Simulation summary

Sr2ScSbO6 [P21/c]
functional: r²SCAN
largest eigenvalue of κ_lat (r2SCAN, phonon BTE, T = 300 K): 3.79 W/m·K

ZnBeSi2N4 [Pc, #7], temperature: 300
functional: r²SCAN
lattice thermal conductivity along the c axis at 300 K (BTE, r2SCAN): 40.84 W/m·K

Sc6Mg2N [Fm-3m, #225]
functional: r²SCAN
majority-minus-minority spin polarisation of the current: 0.00 %
minimum directional plasma frequency: 1.81 eV
largest plasma energy ħω_p along any direction: 1.81 eV
ρ0λ: 31.6 10⁻¹⁶ Ω m²
(ρλ)_min (best transport axis): 31.6 10⁻¹⁶ Ω m²
ρλ along the worst axis: 31.6 10⁻¹⁶ Ω m²

Cu2ZnGeTe4 [I-4, #82], temperature: 300
functional: Boltzmann equation in PET-MAD, on a structure that the potential relaxed and DFT didn't
mean phonon thermal conductivity κph at 300 K from the Peierls-Boltzmann equation with a learned interatomic potential: 9.99 W/m·K
phonon thermal conductivity in the direction of highest conductivity at 300 K from Boltzmann transport calculations with an ML potential: 10.13 W/m·K
lowest directional lattice thermal conductivity at 300 K from the Boltzmann transport equation with a machine-learning interatomic potential: 9.72 W/m·K
max-to-min anisotropy ratio of the phonon thermal conductivity at 300 K from BTE calculations with a machine-learned force field: 1.04
directionally averaged lattice thermal conductivity κL of the isotopically pure crystal at 300 K from the phonon BTE with an ML potential: 10.24 W/m·K
phonon ⟨Γ/ω⟩ at 300 K (MLIP, BTE): 1.13 %
experimental value: thermal conductivity 3.8 W/(m K) (295 K, less the electrons' part, lattice part)

GeVO4 [I41md]
functional: r²SCAN
mass density: 5.44 g/cc
decomposition energy ΔEd (compound minus competing phases): 10 meV/atom
E_coh per atom: 5.54 eV atom⁻¹

Li3AuS2 (112) [Ibam, #72]
functional: r²SCAN
surface formation energy: 0.54 J/m2

Y5CuTe4 [I4/m, #87]
functional: Boltzmann equation in r2SCAN+rVV10
remark: without scattering by electrons; metallic, and in good metals electrons carry most of the heat; the lattice part leaves out scattering by electrons, so may be too high
maximum-to-minimum directional phonon thermal conductivity ratio at 300 K from vdW-corrected r²SCAN: 1.73
vdW-corrected r2SCAN phonon thermal conductivity κph in the direction of poorest heat conduction at 300 K: 6.40 W/m·K
average κL at 300 K (BTE, r2SCAN): 7.96 W/m·K

Co2Ga3 [P-3m1, #164]
functional: LDA
E_form: -0.34 eV atom⁻¹

SmCoGa2 [Cmmm, #65]
functional: r²SCAN
V/N: 18.6 Å³ per atom

ZrSi2 [Fddd, #70]
functional: r²SCAN
calculated band-gap energy: 0.00 eV
experimental value: ZrSi2 (Cmcm): band gap 0 eV (metallic, no gap)

In2Ga4O9 [P-3c1, #165]
functional: r²SCAN
lattice thermal conductivity along the c axis at 300 K (BTE, r2SCAN): 8.69 W/m·K
MFP below which phonons contribute 50% of κ_lat at 300 K (r²SCAN, BTE): 43.7 nm
Tr(κL)/3 of the isotopically pure material at 300 K (BTE, r2SCAN functional): 7.20 W/m·K
four-phonon contribution to the total scattering rate of heat-carrying phonons at 300 K (BTE, r2SCAN): 6.9 %
largest eigenvalue of κ_lat (r2SCAN, phonon BTE, T = 300 K): 8.69 W/m·K

Sc2MoO6 [P42/mnm]
functional: r2SCAN+U
BTE-calculated LTC along the a axis at 300 K using r2SCAN+U: 7.35 W/m·K
κ_lat,b (300 K, BTE, r²SCAN+U): 7.35 W/m·K
lattice thermal conductivity along the c axis at 300 K (BTE, r2SCAN+U): 7.50 W/m·K
phonon thermal conductivity κph in the direction where it is highest, from the Boltzmann equation with r2SCAN+U at 300 K: 7.50 W/m·K
mean free path at which the normalized cumulative κph reaches 0.5 at 300 K in r²SCAN+U BTE calculations: 15.2 nm
orientation-averaged κph at 300 K with all elements monoisotopic (Boltzmann transport, r2SCAN with a Hubbard U correction): 7.46 W/m·K

K2PtO2 [Immm]
functional: r²SCAN
calculated band-gap energy: 1.93 eV

PdSbAs (100) [P2_13, #198]
functional: r²SCAN
work function Φ: 4.75 eV

KYSiS4 [P21]
functional: r²SCAN
largest eigenvalue of κ_lat (r2SCAN, phonon BTE, T = 300 K): 1.51 W/m·K

CsLiCrO4 [P2_1/c, #14]
functional: r²SCAN
V/N: 17.5 Å³ per atom

MgHfN2 [I4_1/amd, #141]
functional: r²SCAN
MFP below which phonons contribute 50% of κ_lat at 300 K (r²SCAN, BTE): 248.5 nm
four-phonon contribution to the total scattering rate of heat-carrying phonons at 300 K (BTE, r2SCAN): 11.4 %

Al2TeSe4 [I4/m]
functional: r²SCAN
largest eigenvalue of κ_lat (r2SCAN, phonon BTE, T = 300 K): 5.94 W/m·K

BaTeS3 [Pnma, #62]
functional: r2SCAN+rVV10
incompressibility: 31 GPa

chalcopyrite CuAlSe2
functional: HSE
E_form: -0.81 eV atom⁻¹

AgCd2AlS4 [Pmn2_1, #31], temperature: 300
functional: r²SCAN
lattice thermal conductivity along the c axis at 300 K (BTE, r2SCAN): 1.87 W/m·K

B2F4 [P21/c], (001) surface
functional: r2SCAN+rVV10
surface formation energy: 0.18 J/m2

Ta6W5Ru [Immm, #71]
functional: r2SCAN+rVV10
E_form: -0.19 eV atom⁻¹

BiAsS3 [Pnma]
functional: HSE
calculated band-gap energy: 1.18 eV